r²SCAN run on Hf4TaMo3Ge4 in Pm, No. 6 finished: average volume per atom = 17.3 A^3/atom
PBEsol run on Ti2CuNiAl10 in Pm, No. 6 finished: average volume per atom = 15.3 A^3/atom
PBEsol run on CuAg3Cd2Ge2S4Se4 in C2, No. 5 finished: average volume per atom = 23.1 A^3/atom
PBEsol run on ZnHfO3 in Pnma, No. 62 finished: average volume per atom = 11.1 A^3/atom
MACE-MPA-0 (machine-learned potential) run on Pd4Se5S3 in R3, No. 146 finished: average volume per atom = 19.4 A^3/atom
SOGGA run on chalcopyrite AgInSe2 finished: average volume per atom = 27.0 A^3/atom [expt.: volume = 27.00 Å³/atom (diffraction)]
r²SCAN run on FrGaP in Immm, No. 71 finished: average volume per atom = 34.5 A^3/atom
PBEsol run on MnP-type NiSi in Pnma, No. 62 finished: average volume per atom = 11.8 A^3/atom [expt.: volume = 12.10 Å³/atom (diffraction)]